We ran HSE06 on Mn2N (dimanganese nitride) in Pnnm, no. 58 and found that its largest spin moment on one atom is 3.250 μB. Experimentally, Mn2N (orthorhombic, Pbcn) has an ordered moment of 1.6 μB (for Mn, 120 K). We ran PBEsol on MnNbVO6 in P1, no. 1 (on the lattice of CuNbVO6) and found that its largest spin moment on one atom is 3.721 μB. We ran MS1 on K2VBr3F in Immm, no. 71 (on the lattice of K2VCl3F) and found that its largest spin moment on one atom is 2.647 μB. When CuC2N2S2 in P-1, no. 2 is calculated with HSE06, the largest spin moment on one atom is 0.616 μB. As measured, CuC2N2S2 (P-1) has an ordered moment of 0.3 μB (for Cu, at 1.4 K, by neutron diffraction, on a powder). We ran r2SCAN+rVV10 on Ba2IrNiO6 in Fm-3m (+1% biaxial strain in the (001) plane) and found that its largest spin moment on one atom is 1.762 μB, its energy relative to the unstrained cell is 1.877 meV/atom and its mean in-plane stress, positive in tension is 2.299 GPa. We ran PBEsol on GdNbO4 (gadolinium niobate) in I4_1/amd, no. 141 and found that its largest spin moment on one atom is 6.875 μB. We ran mBEEF on AcCuTeO6 in P312, no. 149 and found that its largest spin moment on one atom is 0.978 μB. We ran HSE06 on Mn4HgSeTe4 in I-4, no. 82 (remark: not the ground state) and found that its largest spin moment on one atom is 4.622 μB. We ran HISS on CsRhF6 in R-3, no. 148 and found that its largest spin moment on one atom is 1.274 μB. We ran HSE06 on YMoO4 in C2/c, no. 15 and found that its largest spin moment on one atom is 0.554 μB. When Ru5Co in P4/mmm, no. 123 is calculated with r2SCAN (remark: doubtful), the largest spin moment on one atom is 1.870 μB. When Ba2ZrMnO6 in Fm-3m, no. 225 is calculated with HSE06 (remark: not the ground state), the largest spin moment on one atom is 2.766 μB.